Simulation summary

r2SCAN meta-GGA run on Cs4Na3Ac7O14 in R3m finished: computed E_gap = 3.28 eV
r2SCAN with independent particles and G0W0's gap, where absorption reaches 1 per μm run on LiCa3SnSb in Pmc21, gap: G0W0, wavelength: 1064, thickness: 500 (remark: by direct transitions alone, 0.05 eV above the indirect gap) finished: optical absorption edge taken at α = 1 μm⁻¹ = 1.01 eV
HSE06 hybrid DFT run on NaCl-type CuI finished: computed smallest valence-to-conduction band separation at the same k-point = 3.13 eV [experiment: CuI (F-43m): band gap 2.95 eV]
r2SCAN, of the electrons alone run on CsCuZnS2 in I-4m2 finished: birefringence = 0.212, refractive index n = 2.280
r2SCAN meta-GGA run on LiN3 in C2/m finished: volumetric mass density = 1.90 g/cm3, energy relative to competing phases = 52 meV/atom, cohesive energy = 4.15 eV per atom [experiment: density 1.83 g/cm³ (298 K)]
GGA-PBEsol run on SrYPd4Ga2 in P-6m2, wavelength: 800, thickness: 10 finished: plasma energy (minimum over polarisation directions) = 3.40 eV, ratio of the two largest principal plasma energies (smaller/larger) = 1, reflectance at 800 nm = 72 %, plasmonic quality factor −ε_1/ε_2 at 800 nm = 1.32, lightness index L* = 73, a* (+ red, − green) = 7
r2SCAN meta-GGA run on YGe3 in Cmcm finished: Fermi velocity (RMS average) = 8.44 10⁵ m/s, maximum-to-minimum plasma frequency ratio = 2.25
r2SCAN meta-GGA run on KTaSiO5 in Pna21 finished: ΔE_f = -2.99 eV per atom
r2SCAN meta-GGA run on double perovskite Ba2MgWO6 in Fm-3m finished: computed smallest valence-to-conduction band separation at the same k-point = 3.38 eV
PBEsol, from the Fermi surface run on SrLaNi3As3O in P4/nmm finished: ⟨ω_p⟩ = 3.47 eV
r2SCAN meta-GGA run on CaSiN2 in Cc finished: cell volume per atom = 12.2 Å^3/atom [experiment: CaSiN2 (Pbca): volume 12.11 Å³/atom (150 K, diffraction)]
r2SCAN meta-GGA run on Cs4MgBr6 in R-3c finished: cell volume per atom = 41.1 Å^3/atom
r2SCAN+rVV10 run on CsBeCl3 in Amm2 finished: volumetric mass density = 3.27 g/cm3, energy relative to competing phases = 63 meV/atom, cohesive energy = 3.71 eV per atom
r2SCAN meta-GGA run on ZnBe4Se5 in Imm2 finished: volumetric mass density = 4.52 g/cm3, energy relative to competing phases = 15 meV/atom, cohesive energy = 3.84 eV per atom
r2SCAN+rVV10 run on LaPt in Fm-3m finished: ΔE_f = -1.19 eV per atom [experiment: LaPt (Cmcm): formation enthalpy -199 kJ/mol (298 K, high temperature calorimetry)]
HSE06 hybrid DFT run on NbSeCl in P-3m1 finished: computed smallest valence-to-conduction band separation at the same k-point = 1.67 eV
r2SCAN meta-GGA run on NaLaSn2Se4 in Fmm2 finished: volumetric mass density = 5.32 g/cm3, energy relative to competing phases = 22 meV/atom, cohesive energy = 3.92 eV per atom
Boltzmann equation in r2SCAN run on Be3WN4 in P-43m, temperature: 300 finished: Tr(κ_L)/3 (r2SCAN, T = 300 K) = 54.9 W/mK, worst-direction phonon thermal conductivity k_ph at 300 K (Boltzmann transport, r2SCAN) = 54.88 W/mK, ratio of largest to smallest principal lattice thermal conductivity at 300 K from the phonon Boltzmann equation at the r²SCAN level = 1.00, mean relative phonon linewidth at 300 K (BTE, r2SCAN) = 0.4 %, off-diagonal fraction κ_OD/κ_L at 300 K (BTE, r2SCAN) = 1 %
r2SCAN meta-GGA run on Zr4TlC3 in R-3m finished: ΔE_f = -0.89 eV per atom
r2SCAN+rVV10 run on CaBCl5 in Cm finished: volumetric mass density = 1.74 g/cm3, cohesive energy = 3.85 eV per atom
r2SCAN+rVV10 run on Hg3AsSe4Br in P63mc finished: magnetization M = 0.00 μ_B/atom
r2SCAN+D3 run on KrCl2 in Ibam finished: highest Γ-point phonon frequency without LO–TO splitting = 492 cm⁻¹
r2SCAN meta-GGA run on NaAlSi3O8 in P-1 (remark: without LO-TO splitting) finished: ω_max(Γ) = 1167 cm⁻¹
r2SCAN+rVV10 run on CsBaI3 in Pnma finished: volumetric mass density = 4.48 g/cm3, energy relative to competing phases = 25 meV/atom, cohesive energy = 3.44 eV per atom [experiment: CsBaI3 (phase not stated): density 4.8 g/cm³ (single crystal, Eu-doped)]